{"compound": "CdTe3Zn2", "space_group": "P3m1, No. 156", "system": "at 1.5 GPa", "method": "HSE06", "volume per atom [A^3/atom]": 30.1}
{"compound": "Al2Au2SSe3", "space_group": "C2, No. 5", "method": "r2SCAN", "minimum optical phonon frequency ω_min at the Γ point (imaginary modes negative) [1/cm]": 41.68}
{"compound": "O2SZn3", "space_group": "Pm, No. 6", "method": "HSE06", "average distance between O and its 4 nearest neighbours [Å]": 2.026, "average distance between S and its 4 nearest neighbours [Å]": 2.278}
{"compound": "Co3Fe2Ga2Rh", "space_group": "Fmmm, No. 69", "method": "HSE06", "DOS near E_F (about ±0.4 eV) [states/eV per atom]": 0.263, "spin polarization P close to the Fermi level [%]": -18.02, "Hill-averaged shear modulus G_H [GPa]": 94.73, "polycrystalline Young's modulus (Hill) [GPa]": 235.8, "maximum zone-centre phonon frequency ω_max of the modelled cell [1/cm]": 286.2, "max. atomic spin moment m_s [μB]": 3.328}
{"compound": "AuRhSe2", "space_group": "R-3m, No. 166", "method": "PBEsol", "minimum optical phonon frequency ω_min at the Γ point (imaginary modes negative) [1/cm]": 64.78}
{"compound": "rocksalt BaTe", "space_group": "Fm-3m, No. 225", "experiment": "a = 7 Å (cF8), density = 5.13 g/cm³ (298 K)", "method": "r2SCAN", "a-axis lattice constant [Å]": 7.062, "ρ_calc [g/cc]": 4.997, "mean nearest-neighbour (NN) spacing [Å]": 3.531, "minimum first-shell coordination distance d_min of Ba [Å]": 3.531, "longest Ba–X distance (X = first-shell neighbor) [Å]": 3.531}
{"compound": "Cu6S3SeTl2", "space_group": "Cm, No. 8", "method": "PET-OMat-S (machine-learned potential)", "bulk modulus K [GPa]": 39}
{"compound": "AlF6Ta", "space_group": "Fm-3m, No. 225", "method": "PBEsol", "static ε_r": 31.7}
{"compound": "FeNi3Al4", "space_group": "P4/mmm", "method": "SCAN+rVV10", "volume per atom [A^3/atom]": 11.5}
{"compound": "SrTe", "space_group": "P63/mmc, No. 194", "system": "+1.2% uniaxial strain along [11-20]", "experiment": "unstrained SrTe (Fm-3m): smallest direct gap = 3.6 eV (optical spectroscopy)", "method": "GW (G0W0@r²SCAN)", "computed band-gap energy [eV]": 3.18}
{"compound": "HgMg4O6Zn", "space_group": "P-3m1, No. 164", "method": "PBEsol", "remark": "doubtful", "mean high-frequency relative permittivity": 4.631, "orientationally averaged refractive index in the long-wavelength limit": 2.152}
{"compound": "ordered InAs0.8Sb0.2", "space_group": "R3m, No. 160", "system": "-1.5% uniaxial strain along [11-20]", "method": "PET-MAD-S 1.6 (machine-learned potential)", "minimum optical phonon frequency ω_min at the Γ point (imaginary modes negative) [1/cm]": 28.03}
{"compound": "Hf2TiAu9", "space_group": "P-3m1", "method": "MACE-MPA-0 (machine-learned potential)", "enthalpy of formation [eV atom⁻¹]": -0.19}
{"compound": "ordered Si0.5Sn0.5", "space_group": "P-6m2, No. 187", "system": "+0.8% biaxial strain in the (0001) plane", "method": "HSE06", "computed band-gap energy [eV]": 0.55}
{"compound": "La3TlZn2", "space_group": "P-3m1", "method": "PET-OMat-S (machine-learned potential)", "remark": "doubtful: the cell and its end members may not have kept one structure", "excess enthalpy over a mechanical mixture of Pm-3m LaTl and Pm-3m LaZn [meV atom⁻¹]": 21.92}
{"compound": "CoCrLa2O6", "space_group": "R-3, No. 148", "method": "PBEsol", "remark": "doubtful", "polycrystalline transverse sound velocity [km s⁻¹]": 3.430, "Debye temperature Θ_D from the average sound velocity [K]": 512.6}
{"compound": "Rb2AuCl", "space_group": "R-3m", "method": "SevenNet-l3i5 (machine-learned potential)", "minimum optical phonon frequency ω_min at the Γ point (imaginary modes negative) [1/cm]": 44.02}
{"compound": "Cu4Sb10Sn", "space_group": "R3m, No. 160", "method": "PBEsol", "minimum optical phonon frequency ω_min at the Γ point (imaginary modes negative) [1/cm]": 20.98}
{"compound": "AsFrNa2O4", "space_group": "I-42m, No. 121", "method": "PBEsol", "remark": "doubtful", "hole eff. mass (directional harmonic avg.) [m₀]": 1.333}
{"compound": "Ag2CsKO4", "space_group": "C2, No. 5", "system": "-1% biaxial strain in the (001) plane", "method": "HSE06", "computed direct gap E_g,dir [eV]": 3.123}
{"compound": "CaGeO", "space_group": "P4/nmm", "method": "r2SCAN", "DOS near E_F (about ±0.2 eV) [states/eV per atom]": 0.203, "direction-averaged Drude plasma frequency [eV]": 6.537, "in-plane Drude plasma frequency [eV]": 7.989, "free-carrier plasma energy in the c direction [eV]": 0.731, "direction-averaged resistivity scaling figure of merit (ρ_0λ) [10⁻¹⁶ Ω m²]": 13.78, "ρλ figure of merit for basal-plane transport [10⁻¹⁶ Ω m²]": 9.239}
{"compound": "Ge2MoSiTi3W2", "space_group": "Amm2, No. 38", "method": "TPSS", "volume per atom [A^3/atom]": 15.3}
{"compound": "NiAgAl2", "space_group": "Fm-3m", "method": "HSE12s", "volume per atom [A^3/atom]": 13.9}
{"compound": "KLaPo2", "space_group": "P63/mmc, No. 194", "method": "vdW-DF-C09", "volume per atom [A^3/atom]": 39.9}